{"formula": "Al2GaBAs4", "sg": "Cm", "xc": "SevenNet-l3i5 (machine-learned potential)", "remark": "without LO-TO splitting", "highest optical phonon frequency at Γ [cm⁻¹]": 536}
{"formula": "L12 TiPd3", "sg": "Pm-3m", "xc": "PBE", "average band velocity magnitude at EF [10⁵ m/s]": 2.399}
{"formula": "GaZn3Ni3Sb", "sg": "Amm2", "case": "+2.4% biaxial strain in the (001) plane, other dimensions held", "xc": "PBEsol", "⟨dNN⟩ [Å]": 2.534, "shortest center-to-vertex distance in the Ga coordination polyhedron [Å]": 2.505, "distance from Ga to its farthest first-shell neighbor [Å]": 2.924}
{"formula": "VFe2O3F3", "sg": "Pmn2_1", "xc": "PBE+U", "maximum atom-resolved spin moment [μ_B]": 3.750}
{"formula": "ReC2", "sg": "P6_3/mmc", "xc": "PBE", "density of states within about 0.2 eV of the Fermi energy [states/eV per atom]": 0.394}
{"formula": "LaBiAl2O6", "sg": "I-42m", "case": "-0.75% uniaxial strain along [100]", "xc": "r2SCAN", "strain-induced change in total energy [meV per atom]": 0.661, "uniaxial tensile stress (negative in compression) [GPa]": -2.413}
{"formula": "ZrTiO4", "sg": "Cmmm", "case": "-2.4% biaxial strain in the (100) plane, other dimensions held", "xc": "PBE", "min. optical phonon freq. at Γ (imag. as negative) [cm⁻¹]": -50.37, "⟨ε∞⟩": 6.374, "isotropically averaged refractive index n(λ → ∞)": 2.525, "measured": "ZrTiO4 (Pbcn): refractive index = 2.2 (film, at 500 nm)"}
{"formula": "rock-salt CsCl", "sg": "Fm-3m", "xc": "GW (G0W0@PBE)", "computed Eg^dir [eV]": 7.515, "measured": "CsCl (CsCl type, Pm-3m): band gap = 8.3 eV (mostly low-temperature values)"}
{"formula": "AgInO", "sg": "Cmme", "xc": "SCAN", "remark": "doubtful: it includes the strain energy of another functional's geometry", "formation energy [eV/atom]": -0.35}
{"formula": "In6Ni4Rb", "sg": "P-6m2", "case": "on the lattice of RbAu4In6", "xc": "SCAN", "density of states within about 0.4 eV of the Fermi energy [states/eV per atom]": 0.645}
{"formula": "AlCoZr6Sb", "sg": "P-62c", "xc": "PBEsol", "density of states within about 0.4 eV of the Fermi energy [states/eV per atom]": 0.977, "energy relative to the ordered P-6 structure [meV per atom]": 2.220}
{"formula": "Mn3Cd2O8", "sg": "C2/m", "xc": "PBEsol", "density ρ [g cm⁻³]": 5.930, "⟨dNN⟩ [Å]": 1.926, "unit-cell parameter a [Å]": 10.78, "cell length b [Å]": 5.787, "lattice parameter c [Å]": 4.917, "β (conventional cell) [°]": 109.0, "measured": "a = 10.8, b = 5.8, c = 4.93 Å (powder X-ray diffraction, on the paper's own axes)"}
{"formula": "In3PSb2", "sg": "I-4m2", "case": "+1.5% biaxial strain in the (001) plane, other dimensions held", "xc": "PBE+D3(BJ)", "strain-induced change in total energy [meV per atom]": 4.549, "mean in-plane stress (negative in compression) [GPa]": 1.463}
{"formula": "ordered Na0.5Li0.5H", "sg": "P4/mmm", "case": "-1% biaxial strain in the (001) plane", "xc": "HSEsol", "computed band-gap energy [eV]": 4.59}
{"formula": "SnGe5Se6", "sg": "Pm", "case": "-0.5% biaxial strain in the (001) plane", "xc": "PBE", "computed band-gap energy [eV]": 0.00}
{"formula": "fluorite-type PtAl2", "sg": "Fm-3m", "case": "+2% biaxial strain in the (001) plane", "xc": "PBEsol", "min. optical phonon freq. at Γ (imag. as negative) [cm⁻¹]": 228.0}